Calculated properties

Calculations on Sc₆HfZrCu₄ (space group I4/mmm) with PET-OMat-S (machine-learned potential) yield a polycrystalline transverse sound velocity of 2.565 km s⁻¹ and a Debye temperature (elastic) of 318.3 K.
With HSE06, we obtain for Ca₂AuB (space group R3m) a calculated band gap Eg of 0.00 eV.
With PBEsol, we obtain for Mo₆SnGe (space group Pm3̄) an electronic density of states near the Fermi level (within about 0.4 eV) of 0.527 states/eV per atom, a shear modulus (VRH average) of 117.8 GPa, an E_VRH of 304.3 GPa, a Γ-point frequency of the computational cell's topmost phonon branch of 255.5 cm-1, a mixing enthalpy with respect to Pm3̄n Mo₃Ge and Pm3̄n Mo₃Sn of 18.08 meV atom⁻¹ and a Poisson's ratio (Voigt–Reuss–Hill average) of 0.292.
Calculations on cesium azide (space group P4/mmm) with HSE06 yield a calculated band gap Eg of 4.93 eV.
Calculations on TeSe2 (space group R-3m) (+2% biaxial strain in the (0001) plane) with CHGNet 0.3.0+D3(BJ) (machine-learned potential) (remark: doubtful: it relaxed to a cell whose proportions differ from the given one's by over 8%) yield a strain energy Es of 1.498 meV atom⁻¹ and an avg. in-plane stress (+ = tension) of 0.383 GPa.
Experiment gives MgTiO3 (R-3) a Debye temperature of 687 K (from elastic constants, from the density and sound velocities measured by Liebermann). Experiment gives MgTiO3 (ilmenite structure, R-3) a longitudinal speed of sound of 8.38 km/s (polycrystal) and a transverse speed of sound of 4.49 km/s (polycrystal). Calculations on MgTiO3 (space group C2/m) with PET-MAD-S 1.6 (machine-learned potential) yield a shear modulus (VRH average) of 59.92 GPa, an E_VRH of 153.3 GPa, a Poisson's ratio (Voigt–Reuss–Hill average) of 0.279, a polycrystalline P-wave velocity of 7.529 km s⁻¹, a polycrystalline transverse sound velocity of 4.165 km s⁻¹ and a Debye temperature (elastic) of 611.1 K.
Calculations on Ti₂CuAl₅ (space group Cmmm) with MS2 (remark: doubtful: it includes the strain energy of another functional's geometry) yield a formation enthalpy of -0.43 eV atom⁻¹.
Calculations on Lu₂In (space group P6₃/mmc) with HSE06 (remark: without LO-TO splitting) yield a highest-frequency Γ mode without LO–TO splitting of 141 cm-1.
Calculations on MoSi2-type HfPd₂ with LDA yield an electronic density of states near the Fermi level (within about 0.2 eV) of 0.610 states/eV per atom and an average band velocity magnitude at EF of 4.261 10⁵ m/s.
Calculations on MgHf₃N₄ (space group Pm3̄m) (applied [001]–[110] shear of +1.2%) with r²SCAN yield a calculated band gap Eg of 0.00 eV.
With HSE06, we obtain for SrSn2Te3 (space group P-3m1) (remark: without LO-TO splitting) a highest-frequency Γ mode without LO–TO splitting of 143 cm-1.
Calculations on AlInN₂ (space group Pmc2₁) with PBEsol yield a bulk modulus B0 of 166 GPa.
Calculations on SnCdHg₃S₅ (space group R3m) with PBEsol (remark: doubtful: the gap is so narrow that the bands may be inverted) yield a mh* (harmonic average over directions) of 0.945 m0.
With HSE06, we obtain for TaVMoRu (space group P4mm) (+1.5% biaxial strain parallel to (100)) a volume of 15.2 Å^3/atom.
Calculations on LaLuCu₂O₂Te₂ (space group P4mm) with PBEsol (remark: doubtful: two programs disagree under PBEsol) yield a polycrystalline transverse sound velocity of 1.769 km s⁻¹ and a Debye temperature (elastic) of 223.8 K.
With LDA, we obtain for Cs2TeBr4I2 (space group I4/mmm) a formation enthalpy of -1.35 eV atom⁻¹.
With HSE06, we obtain for MgTl₂SiTe₄ (space group I4̄2m) a calculated lowest direct bandgap of 1.156 eV.
Calculations on SrMg2Zr3N6 (space group C2/m) with LDA yield a mh* (harmonic average over directions) of 0.445 m0 and a mixing enthalpy with respect to R3̄m SrZrN₂ and R3̄m MgZrN₂ of 89.92 meV atom⁻¹.
Calculations on MnGa₄ (space group Im3̄m) with r²SCAN yield a volume of 17.3 Å^3/atom.
Calculations on Ag₂HgSiO₄ (space group I4̄2m) with r²SCAN+rVV10 yield a volume of 14.3 Å^3/atom.
With HSE06+D3(BJ), we obtain for Y₂InSbTe₆ (space group Cm) a conduction-band effective mass of 0.34 m0.
Calculations on In₂ZrBr₆ (space group P3̄m1) with rVV10 yield a lowest optical-branch frequency at the BZ center (negative for an imaginary mode) of -34.31 cm-1.
Calculations on Au₂Cu₂SnBi (space group I4mm) with r²SCAN yield a lattice parameter along the a axis of 4.249 angstrom, a c-axis length of 12.75 angstrom, a crystal density of 12.24 g/cm3 and a mean distance to the closest neighbouring atom of 2.696 angstrom.
With PBEsol, we obtain for LaCuTe₂ (space group P4̄2₁m) a volume of 31.0 Å^3/atom.
With SevenNet-0 (machine-learned potential), we obtain for Cs2GeCl2Br2 (space group I4/mmm) a formation enthalpy of -1.54 eV atom⁻¹.
With PBEsol, we obtain for TiSb2Rh9 (space group P-3m1) a volume of 14.5 Å^3/atom.
Calculations on lithium nitride (space group Pm3̄m) (+3% [001] uniaxial strain, lateral dimensions fixed) with MS-PBEl yield a strain energy Es of 3.007 meV atom⁻¹ and a uniaxial stress (tension positive) of 2.971 GPa.
With LDA, we obtain for Ba₃MoO₆ (space group C2/m) (remark: doubtful: it includes the strain energy of another functional's geometry) a formation enthalpy of -2.87 eV atom⁻¹.
Calculations on Cu₂In (space group Cmcm) with LDA yield an electronic density of states near the Fermi level (within about 0.2 eV) of 0.268 states/eV per atom.
Calculations on CuBiZrS₄ (space group Imma) (pressurized to 2 GPa) with PBEsol (remark: without LO-TO splitting) yield a highest-frequency Γ mode without LO–TO splitting of 357 cm-1.
With r²SCAN, we obtain for In₅Ga₂P₇ (space group I4̄m2) a conduction-band effective mass of 0.09 m0.
With LDA, we obtain for CaAuLi (space group Imm2) (pressurized to 6 GPa) (remark: without LO-TO splitting) a highest-frequency Γ mode without LO–TO splitting of 450 cm-1.